Calculated properties

At the r2SCAN level, double perovskite strontium copper tungstate shows an average volume per atom of 12.5 Å³ per atom. When Sr2CuWO6 (I4/m) is measured, the volume is 12.40 Å³/atom (diffraction).